With PBEsol+U, we obtain for CdZn4SSe4 [Imm2] a cell volume per atom of 22.2 Å3/atom. With MACE-MPA-0 (machine-learned potential), we obtain for PdPtFe₂ [P4/mmm, no. 123] (-3% biaxial strain in the (100) plane, other dimensions held) a strain energy of 33.02 meV/atom and an avg. in-plane stress (+ = tension) of -13.58 GPa. With DFT (LDA), we obtain for TiHf₂O₆ [P3̄m1, no. 164] a CBM effective mass of 1.79 mₑ. Calculations on Ta₅C₆ [P6₃/mcm, no. 193] with DFT-PBEsol yield a density of 12.62 g/cc, a mean NN distance of 2.190 angstrom, a lattice parameter along the a axis of 5.440 angstrom, a unit cell dimension c of 10.03 angstrom and an avg. NN distance at the C site (5 neighbors) of 2.197 angstrom. With DFT-PBE, we obtain for Cu₂NiPt [C2/m, no. 12] (+1.5% biaxial strain in the (010) plane) an electronic density of states at the Fermi level N(EF) of 0.598 states/eV per atom, a Fermi velocity averaged over the Fermi surface of 4.566 10⁵ m/s, a strain energy of 5.607 meV/atom and an avg. in-plane stress (+ = tension) of 4.541 GPa. Measurements on unstrained BiOBr (P4/nmm) find a volume of 20.64 Å³/atom (diffraction). Calculations on tetragonal BiOBr (+1.5% uniaxial strain along [100]) with optB88-vdW yield a cell volume per atom of 22.0 Å3/atom. Calculations on rock-salt VH [Fm-3m] with DFT (LDA) yield a density of electronic states g(E) within roughly 0.2 eV on either side of the Fermi level of 0.771 states/eV per atom and a Fermi velocity averaged over the Fermi surface of 3.214 10⁵ m/s. With MACE-MPA-0 (machine-learned potential), we obtain for SnHfSr₂O₆ [C2/m, no. 12] (at 4.5 GPa) a cell volume per atom of 13.4 Å3/atom. With PET-OMat-S (machine-learned potential), we obtain for Rb2GeSe3 [C2/m] (+1.5% biaxial strain in the (001) plane) a strain energy of 1.146 meV/atom and an avg. in-plane stress (+ = tension) of 0.322 GPa. Calculations on EuLaP₂O₈ [I4̄m2, no. 119] (+2% biaxial strain in the (110) plane) with DFT-PBEsol yield a net magnetic moment μ of 0.50 μ_B/atom. Calculations on an isolated sheet of MoO₃ (+2% biaxial strain in its plane) with DFT-PBEsol yield a strain energy of 6.418 meV/atom and a mean in-plane stress (σxx + σyy)/2 (negative in compression) of 2.915 N/m. With PET-OMat-S (machine-learned potential), we obtain for Pb₃ScB₃ [R3m, no. 160] (remark: without LO-TO splitting) a top zone-centre optical mode of 973 1/cm. Calculations on SnMn₂NiO₆ [R3, no. 146] with HSE03 yield a net magnetic moment μ of 0.60 μ_B/atom. With MACE-MPA-0+D3(BJ) (machine-learned potential), we obtain for LaZrNO2 [Pmma] a lowest Γ-point phonon frequency excluding acoustic modes (imaginary reported as negative) of -234.7 1/cm. Calculations on MoTa₅C₃N₃ [P3m1, no. 156] (+2% uniaxial strain along [11-20], other dimensions held) with PET-OMat-S (machine-learned potential) yield a strain energy of 7.139 meV/atom and a uniaxial normal stress (compression negative) of 10.27 GPa. With HSE06@PBE, we obtain for AgNO₃ [R3m, no. 160] a computed minimum vertical band gap of 4.170 eV.